Simulation summary

ZnTe (F-43m) | PBE+SOC | calculated smallest direct gap: 1.067 eV; vs measured: band gap 2.39 eV (2 K)
AlB2-type YB₂, biaxial ε∥ = -0.75%, (101̄0) plane | PET-MAD-S 1.6 (machine-learned potential) | elastic strain energy: 1.443 meV atom⁻¹ | mean in-plane stress (negative in compression): -2.605 GPa
B2 RuGa (Pm-3m) | LDA | electronic density of states near the Fermi level (within about 0.2 eV): 0.902 states/eV per atom | Fermi-surface average of vF: 4.780 10⁵ m/s
GaAlP2 (P-4m2), +2% biaxial strain in the (001) plane | PBEsol (remark: doubtful) | strain along the (001) plane normal: -1.984 %
wurtzite ZnO (#186), 5 GPa | PBEsol | CBM effective mass: 0.14 mₑ; vs measured: ZnO (P63mc) at ambient pressure: electron mass 0.3 m_e
wurtzite GaN (#186) | PBEsol | volume: 11 Å³ per atom; vs measured: volume 11.52 Å³/atom (diffraction)
cubic Ni₃Si (#221), 3 GPa | PET-MAD-S 1.6 (machine-learned potential) | volume: 10 Å³ per atom
cubic ScSe (#225), constrained to the ScS lattice | r2SCAN (remark: doubtful) | intrinsic resistivity at 300 K: 23 uOhm cm